Simulation summary

According to r2SCAN, SnS, doped with 10^17.5 cm⁻³ Li, grown at 450 °C with anion share 1 (remark: in holes, at the solubility limit) has a log10 of the doping limit per cubic centimeter of 20.45. At the r2SCAN level, AcO₃Sc (space group #62) shows a total magnetic moment per atom of 0.0 μ_B/atom. At the r2SCAN+rVV10 level, GaI₂Li(001) surface (space group #11) shows an ionisation energy of 5.0 eV. At the r2SCAN+rVV10 level, CNb₂Se₂ (space group #166) shows a density ρ of 6.75 g/cc, a cohesion energy of 6.25 eV/atom and an electronic density of states at the Fermi level N(EF) of 0.20 per eV per atom. According to HSE06, Ca₂O₄Ti (space group #14) has a theoretical band gap Eg of 4.0 eV. According to r2SCAN, the Hᵢ defect in CoGe₃La (space group #107) has a H binding energy (one added atom) of -0.40 eV, a ΔV_rel(H_i) of 3.4 Å^3 and a change in total cell magnetisation on addition of one hydrogen atom of 0.00 μB. At the r2SCAN+rVV10 level, V2MoO8 (space group Pc) shows a cell volume per atom of 13 Å³ per atom. Experiment gives V2MoO8 (Cmm2) a volume of 13.18 Å³/atom (diffraction). According to r2SCAN, AuMgPt₂(103) surface (space group #129) has a work function φ of 4.8 eV. According to r2SCAN+rVV10, Bi₂Ca₄O (space group #139) has a cell volume per atom of 26 Å³ per atom. At the r2SCAN level, cubic CaF₃Rb shows a theoretical band gap Eg of 7.4 eV. When it is measured, the band gap is 10.9 eV. According to r2SCAN+rVV10, BrClGdI (space group #12) has an E_exf of 15.4 meV Å⁻². According to r2SCAN, Si: the Si(001) surface with 1 N, 2 O and 2 H added, structure 2b728a has an energy change from the start of -4.67 eV. At the PBE hop and exchange barriers with kinetic Monte Carlo level, Cu-on-Cu(100) growth (substrate temperature 300 K, deposition rate 0.02 ML/s) shows an atoms exchanged into the seed of 0.0 %. At the r2SCAN level, Hf4CS (space group R3m) shows a density ρ of 11.94 g/cc, an energy relative to the most stable decomposition products of 25 meV atom⁻¹, a cohesion energy of 6.97 eV/atom and an electronic density of states at the Fermi level N(EF) of 0.34 per eV per atom. At the r2SCAN level, the Hᵢ defect in Ca₂PtSr (space group #62) shows a H binding energy (one added atom) of 0.84 eV, a ΔV_rel(H_i) of -3.4 Å^3 and a change in total cell magnetisation on addition of one hydrogen atom of 0.00 μB. At the r2SCAN level, PtRhSb (space group #62) shows a cell volume per atom of 17 Å³ per atom. According to r2SCAN, BCu₂Gd₂Pt₆ (space group #38) has a cell volume per atom of 16 Å³ per atom. According to PBE, Cu₇Pd (space group #229) has a formation energy per atom of 0.0 eV/atom. According to r2SCAN, CsF₇PbTe (space group #31) has a STH binding energy of 1.30 eV, a hole polaron level depth (ε_pol − E_VBM) of 2.99 eV and a hole polaron migration barrier of 0.27 eV. At the HSE06 trap levels in a Markov noise model with charge-sheet steps level, isolated zirconium in 2-nm-thick HfO₂ atop 1.25-nm-thick SiO₂ shows a log₁₀ of the random telegraph noise (RTN) in µV of 1.95. According to HSE06, NO₄Y (space group #54) has a theoretical band gap Eg of 4.5 eV. At the r2SCAN level, O₃SrTi (space group #161) shows a density ρ of 5.10 g/cc, an energy relative to the most stable decomposition products of -47 meV atom⁻¹ and a cohesion energy of 6.45 eV/atom. Experiment gives O3SrTi (Pm-3m) a density of 5.1 g/cm³ (synthetic, specific gravity). According to r2SCAN+rVV10, InPS₄(100) surface (space group #82) has an ionisation energy of 6.6 eV. According to r2SCAN+rVV10, LiTlZn2S4 (space group I-4) has a density ρ of 4.62 g/cc, an energy relative to the most stable decomposition products of 2 meV atom⁻¹ and a cohesion energy of 3.32 eV/atom. At the r2SCAN+rVV10 level, Br₂OPo (space group #11) shows a theoretical band gap Eg of 2.9 eV. According to r2SCAN+rVV10, Cl₅CuRb₄ (space group #12) has a STH binding energy of 1.99 eV and a hole polaron level depth (ε_pol − E_VBM) of 2.93 eV. According to r2SCAN, CdCuTi₂ (space group #99) has a density ρ of 6.86 g/cc, an energy relative to the most stable decomposition products of 18 meV atom⁻¹, a cohesion energy of 3.66 eV/atom and an electronic density of states at the Fermi level N(EF) of 0.34 per eV per atom. According to r2SCAN+rVV10, the (001) surface of SnCl2F2 (space group I4/mmm) (against: InP) has an ionization energy calculated with the slab's functional of 8.46 eV and a χ (same functional as the slab calculation) of 5.44 eV. At the PBEsol level, bromine on the (111) silicon face of zinc-blende SiC with −1.4% applied strain shows a reaction energy for surface grafting of 0.269 eV per site. At the r2SCAN level, L12 CoPt₃ shows a cell volume per atom of 14 Å³ per atom. Measurements on it find a volume of 14.06 Å³/atom (diffraction). At the HSE06 level, GeHfS₄ (space group #10) shows a theoretical minimum vertical gap between the valence and conduction bands of 1.47 eV. According to PBE, Hf₂Mo₃Re (space group #166) has a density ρ of 12.83 g/cc, a cohesion energy of 6.83 eV/atom and an electronic density of states at the Fermi level N(EF) of 0.54 per eV per atom.